- NaSc3Te4 [I4/mmm]: r2SCAN+rVV10 V/N 26.0 A^3/atom
- LaMn2B6 [Immm], no spin: r²SCAN V/N 9.3 A^3/atom
- zinc-blende AsGa: r2SCANh V/N 22.6 A^3/atom; vs lab value: volume 22.59 Å³/atom (diffraction)
- Ga<sub>4</sub>Mn<sub>2</sub>Ru<sub>3</sub> [P-3m1]: r²SCAN V/N 13.9 A^3/atom
- BaCaO2 [R-3m]: r²SCAN V/N 17.3 A^3/atom
- CrN<sub>8</sub>Ti<sub>15</sub> [Imm2], no spin: r²SCAN V/N 12.1 A^3/atom
- CY<sub>4</sub> [P-3m1]: r²SCAN V/N 27.8 A^3/atom
- O<sub>5</sub>STi [Pnma]: HSEsol V/N 13.4 A^3/atom; vs lab value: volume 12.95 Å³/atom (298 K, diffraction)
- KO<sub>3</sub>Pa [Pm-3m]: r²SCAN V/N 16.5 A^3/atom
- As<sub>16</sub>Cd<sub>3</sub>In<sub>8</sub>RuSn<sub>4</sub> [I-4m2]: r2SCAN+rVV10 V/N 27.7 A^3/atom
- monoclinic Cu<sub>2</sub>GeS<sub>3</sub>: HSE V/N 18.6 A^3/atom
- SnTa<sub>8</sub> [Immm]: r²SCAN V/N 18.4 A^3/atom
- Sb<sub>3</sub>SeY<sub>4</sub> [Cmmm]: r²SCAN V/N 28.5 A^3/atom
- O<sub>5</sub>SSc<sub>2</sub> [P2<sub>1</sub>/c]: r²SCAN V/N 13.0 A^3/atom
- Cs2HgPdBr6 [I4/mmm]: r2SCAN+rVV10 V/N 33.2 A^3/atom
- HfN<sub>5</sub>Zr<sub>4</sub> [I4/m]: r²SCAN V/N 12.0 A^3/atom
- Cu2MoO4 [I41/amd]: HSEsol V/N 14.8 A^3/atom
- BKS<sub>2</sub> [R-3c]: r2SCAN+rVV10 V/N 24.0 A^3/atom; vs lab value: volume 24.41 Å³/atom (diffraction)
- LiMoN<sub>2</sub> [R3m]: r²SCAN V/N 9.6 A^3/atom
- SnZr [Fm-3m]: r²SCAN V/N 24.9 A^3/atom
- CdNa<sub>2</sub>S<sub>4</sub>Si [Pmn2<sub>1</sub>], no spin: r2SCANh V/N 24.3 A^3/atom
- Ni<sub>8</sub>O<sub>16</sub>SnZn<sub>7</sub> [R-3m]: r2SCAN+U V/N 9.8 A^3/atom
- AuSb [Pmma]: r2SCAN+rVV10 V/N 22.3 A^3/atom
- Mo13Cr3 [Amm2]: r²SCAN V/N 15.1 A^3/atom